Calculated properties

At the r2SCAN+rVV10 level, Ge2Ga2S5 (P-3m1) shows a volume of 19.0 Å³ per atom.
At the DFT (LDA) level, Ni7Pt (P-6m2) shows a magnetic moment per atom of 0.59 μ_B/atom.
At the revTPSS level, Cu4ZrIn (F-43m) shows a ΔHf of -0.16 eV atom⁻¹.
According to DFT (LDA), Al2B2P3Sb (P3m1) has an average DOS within approximately ±0.2 eV of the Fermi level of 0.183 states/eV per atom.
According to HISS, Ni2NpSi2 (I4/mmm) has a magnetic moment per atom of 0.00 μ_B/atom.
According to DFT-PBEsol, RhThAs (P-43m) has a ΔHf of -0.47 eV atom⁻¹.
According to LAK, GaInNi6N (P4/nmm) has an average DOS within approximately ±0.4 eV of the Fermi level of 0.564 states/eV per atom.
According to DFT-r2SCAN, Nb6V5Ni (Immm) has a volume of 15.5 Å³ per atom.
At the PBEsol+D3 level, zincblende indium phosphide (F-43m) (+4.5% shear, axes [001] and [110]) shows an average electron effective mass of 0.05 m_e. In the lab, unstrained InP (zincblende, F-43m) shows an electron mass of 0.077 m_e (300 K).
According to DFT-PBEsol, Al2W4Nb5Ta (I4mm) has a volume of 16.5 Å³ per atom.
At the r2SCAN+SOC level, La2Pd4Al3Si (P-4m2) shows a volume of 19.4 Å³ per atom.
According to DFT (LDA), NpAsS (P4/nmm) ((001) biaxial strain, ε∥ = +1.5%, ε⊥ = 0) has an average DOS within approximately ±0.2 eV of the Fermi level of 1.998 states/eV per atom, a spin polarization near the Fermi level of 86.94 % and a largest on-site spin moment of 3.257 μ_B.
At the PET-OMat-S (machine-learned potential) level, Ni3ScB2 (P6/mmm) shows a c44 of 119.5 GPa, a Poisson's ratio (Hill) of 0.275, a polycrystalline longitudinal sound velocity of 7.376 km/s, a transverse sound velocity vt of the polycrystalline aggregate of 4.110 km/s and a Debye temperature from elastic wave velocities of 623.2 K.
At the Stillinger-Weber (force field) level, Zn2Hg3STe4 (R3m) shows a bulk elastic modulus of 48 GPa.
At the PET-OMat-S (machine-learned potential) level, Ni2PdCo3 (P2/m) (remark: without LO-TO splitting) shows a highest-frequency Γ mode without LO–TO splitting of 274 cm-1.
At the DFT-HSE06 level, Y2ScGaN4 (Cmmm) (on the lattice of Y2ScInN4) shows a calculated Eg (direct) of 1.668 eV.
According to DFT-r2SCAN, SnGaPt6 (Fm-3m) (under 3 GPa) has a volume of 15.5 Å³ per atom.
According to DFT (LDA), Cr5Al2CN2 (R-3m) (spins alternating (11-20) planes) has a magnetic moment per atom of 0.00 μ_B/atom.
At the PET-OMat-S (machine-learned potential) level, SnFe3 (P63/mmc) (+0.5% uniaxial deformation along [1-100]) shows a volume of 13.9 Å³ per atom. Experimentally, unstrained SnFe3 (P63/mmc) has a volume of 13.98 Å³/atom (diffraction).
According to PBEsol+DMFT, CuHfF6 (P-3) has a largest persistent d-electron local moment in the paramagnet of 0.984 μ_B and a largest instantaneous d-shell magnetic moment of 0.993 μ_B.
At the HLE17 level, CoFeHfSi (P4222) shows a magnetic moment per atom of 0.36 μ_B/atom.
According to DFT-PBEsol, PbSi6C3Ge4 (Cm) has an average DOS within approximately ±0.4 eV of the Fermi level of 0.188 states/eV per atom.
According to DFT-HSE06, Ni3ZrGe2Si2 (Pm) (+1.8% shear, axes [010] and [100]) has an average DOS within approximately ±0.2 eV of the Fermi level of 0.258 states/eV per atom, an energy relative to the unstrained structure of 0.916 meV atom⁻¹ and a σ_shear of 1.133 GPa.
According to r2SCAN+rVV10, La2RhPt3Sn4 (P-4m2) has a calculated band gap Eg of 0.00 eV.
According to DFT-PBEsol, Ga2Ni4La2Ca (C2/m) (+0.75% shear, axes [001] and [010]) has an average DOS within approximately ±0.2 eV of the Fermi level of 0.623 states/eV per atom, an energy relative to the unstrained structure of 0.139 meV atom⁻¹ and a σ_shear of 0.312 GPa.
At the DFT-HSE06 level, Ga4Al3As7 (R3) (at 4 GPa) shows a volume of 21.8 Å³ per atom.
According to r2SCAN+rVV10, Mn2Li14O9 (P-3) has a largest on-site spin moment of 3.963 μ_B.
At the DFT-PBEsol level, TiBiF6 (R-3) (-0.75% uniaxial deformation along [0001]) shows an average DOS within approximately ±0.2 eV of the Fermi level of 0.839 states/eV per atom, a spin polarization near the Fermi level of 99.99 %, a largest on-site spin moment of 0.858 μ_B, an energy relative to the unstrained structure of 0.019 meV atom⁻¹ and a uniaxial stress (tension positive) of -0.174 GPa.
According to DFT-r2SCAN, ζ′-SnAu5 ((11-20) biaxial strain, ε∥ = -4.5%, ε⊥ = 0) has a mean nearest-neighbor separation of 2.824 Å, a minimum distance from Sn to its nearest neighbors of 2.828 Å and a longest Sn bond length in the first coordination shell of 2.945 Å.
At the DFT-r2SCAN level, Ni3Pt2Ru3Mn2 (P4/mmm) (remark: doubtful) shows an average DOS within approximately ±0.2 eV of the Fermi level of 0.748 states/eV per atom, a spin polarization near the Fermi level of 14.60 %, a Hill shear modulus of 105.4 GPa, an aggregate Young's modulus Y (VRH) of 272.5 GPa, a c11 of 387.0 GPa and a c12 of 101.4 GPa.
At the vdW-DF2 level, Al2PtRh (P4/mmm) shows a Debye temperature from elastic wave velocities of 331.1 K.
At the DFT-r2SCAN level, Cu3Pt2 (R-3m) shows an average DOS within approximately ±0.2 eV of the Fermi level of 0.424 states/eV per atom.